Computed values

PBEsol+D3(BJ) predicts that the (11-20) surface plane of MgZnSe₂ in R3m, rhombohedral (d_slab = 12.2 Å) has an EA of 3.85 eV.
PBEsol predicts that the (10-10) surface of hcp Al in P63/mmc (9.8 Å film) has a mean nearest-neighbour distance of 2.810 Å, a film thickness t from the outermost nuclear positions of 8.026 Å and a shortest interatomic contact of 2.805 Å.
WC predicts that a neutral silicon self-interstitial (Siᵢ) in Ge₃Si₅ in Pm, monoclinic (in the germanium-rich limit, using a cell of 32 atoms) (remark: doubtful: it includes the strain energy of another functional's geometry) has an E_f of 3.40 eV.
PBE gives the (11-20) surface plane of Y₂OTe₂ in P-6m2, hexagonal (d_slab = 8.0 Å) an ionization energy of 4.27 eV.
PBE predicts that a neutral Pt vacancy (site 1 of 6) in Pt8Ge3Si5 in Pm (32-atom cell) has a D(E) averaged from about 0.4 eV below to about 0.4 eV above EF of 0.285 states/eV per atom.
PBE predicts that the (010) surface plane of Ta₂NbCN₂ in Amm2, orthorhombic (d_slab = 4.6 Å) has a WF of 4.38 eV.
MACE-MPA-0+D3(BJ) (machine-learned potential) predicts that HfSnSi₂O₈ in Immm, orthorhombic has an average volume per atom of 10.1 Å^3/atom.
Experiment gives the (110) surface of GaAs (F-43m) an electron affinity of 4.07 eV (single crystal, (110) face, photoelectric threshold minus gap). HSE06@PBE gives the (110) surface plane of ZB gallium(III) arsenide (d_slab = 22.4 Å) an EA of 4.12 eV.
r2SCAN gives the (010) surface plane of TaNbAsP in Imm2, orthorhombic (d_slab = 8.5 Å) a WF of 4.68 eV.
Experimentally, bulk AgGaSe2 (I-42d) has a band gap of 1.8 eV (powder, optical band gap). HSE06 gives the (110) surface plane of chalcopyrite silver gallium diselenide in I-42d, tetragonal (d_slab = 6.3 Å) a computed bandgap of 2.15 eV.
PBEsol predicts that the (11-20) surface plane of Si₃CGe₂ in P3m1, trigonal (d_slab = 7.3 Å) has a D(E) averaged from about 0.2 eV below to about 0.2 eV above EF of 0.230 states/eV per atom.
PW91 gives a neutral germanium vacancy (VGe) in SiGe in P3m1, trigonal (36-atom supercell) (remark: doubtful) a total magnetization of the cell of 0.498 μB and a largest on-site spin moment of 0.092 μB.
In experiments on SiO2 (amorphous, fused silica), the band gap is 9.0 eV (298 K). HSE06@PBE gives silicon dioxide (SiO₂) in Fddd, orthorhombic a computed max. energy gap near EF of 7.542 eV and a computed energy gap between occupied and unoccupied states of 7.542 eV.
r2SCAN predicts that C substituting for B in MoAlB MAB phase in Cmcm (1 in 10) has a substitution energy of 2.62 eV.
PBEsol predicts that Ge substituting for Ga (9-fold site) in Ti5Ga4 in P63/mcm (1 in 16) has a D(E) averaged from about 0.4 eV below to about 0.4 eV above EF of 1.021 states/eV per atom.
PBE predicts that the (11-20) surface of MgBeO2 in P3m1 (13.5 Å film) has an ionization energy of 5.18 eV.
In the lab, PtS2 (P-3m1) shows a = 3.542, c = 5.043 Å (CdI2 type, single crystal) and a density of 7.66 g/cm³ (298 K). PBE+D3(BJ) gives platinum(IV) sulfide (PtS₂) in P-3m1, trigonal a lattice parameter a of 3.584 Å, a lattice parameter c of 4.644 Å, a density of 8.332 g/cc, a mean nearest-neighbour distance of 2.396 Å and a mean interlayer distance of 4.644 Å.
r2SCAN predicts that the (10-11) surface plane of hexagonal lanthanum oxysulfide (d_slab = 9.3 Å) has a mean nearest-neighbour distance of 2.490 Å, a film thickness t from the outermost nuclear positions of 7.642 Å and a shortest interatomic contact of 2.301 Å.
When NbSi2 (P6222) is measured, the work function is 4.18 eV (298 K). r2SCAN predicts that the (0001) surface plane of C40 niobium disilicide (d_slab = 6.6 Å) has a WF of 4.06 eV.
PBEsol predicts that a selenium-on-arsenic substitution (SeAs) in CaMg₂As₂ in P-3m1, trigonal (1 out of 12) has a computed max. energy gap near EF of 1.185 eV and a computed energy gap between occupied and unoccupied states of 0.000 eV.
Experimentally, InSe (layered, R3m) has an electron affinity of 4.45 eV (few layers). r2SCAN predicts that a two-dimensional (2D) nanosheet of indium monoselenide (InSe) in R3m, rhombohedral (2 monolayers) has an EA of 4.43 eV.
PW91 predicts that the (010) surface plane of Ge₃SSeTe in Cm, monoclinic (d_slab = 4.0 Å) has an EA of 4.14 eV.
r2SCAN predicts that La3LuO6 in Cm has a formation energy from the elements of -3.68 eV per atom.
PBEsol predicts that In4Ga2As5P in Cm (remark: doubtful: it relaxed to a cell whose proportions differ from the given one's by over 8%) has an average volume per atom of 25.8 Å^3/atom.
HSE06@PBE gives Na6Sn2S7 in C2/c a computed max. energy gap near EF of 3.054 eV and a computed energy gap between occupied and unoccupied states of 3.054 eV.
PBEsol gives an oxygen-on-nitrogen substitution (ON) (next to 3 Si and 1 Zn) in zinc silicon nitride (ZnSiN₂) in R3m, rhombohedral (1 out of 14) a lattice parameter a of 3.086 Å, a lattice parameter c of 15.44 Å, an average bond length at the dopant site (4 nearest neighbors) of 2.025 Å and a relative change in volume per atom of 1.746 %.
PBE gives the (11-20) surface plane of Cd₂Zn₃S₃Te₂ in R3m, rhombohedral (d_slab = 8.4 Å) a surface formation energy of 0.12 J/m².
rev-vdW-DF2 gives the (100) surface plane of tetragonal strontium titanium oxide (d_slab = 11.0 Å) (remark: doubtful: it includes the strain energy of another functional's geometry) a surface formation energy of 1.28 J/m².
PET-OMat-S (machine-learned potential) gives a neutral indium vacancy (VIn) (site 1 of 3) in InGaN₂ in P3m1, trigonal (36-atom simulation cell, with respect to the elemental phases) an E_f of 5.56 eV.
In experiments on bulk Sb2Se3 (Pnma), the band gap is 1.15 eV. PBE0@PBE predicts that a two-dimensional (2D) nanosheet of antimony(III) selenide (Sb₂Se₃) in Pnma, orthorhombic (2 monolayers) has a computed bandgap of 1.82 eV.
PBEsol gives Au substituting for Co in CoAl3 in P4/mmm (1 in 8) a D(E) averaged from about 0.4 eV below to about 0.4 eV above EF of 0.473 states/eV per atom.
PET-MAD-S 1.6 (machine-learned potential) gives Mg₂STe in P3m1, trigonal a formation energy from the elements of -1.32 eV per atom.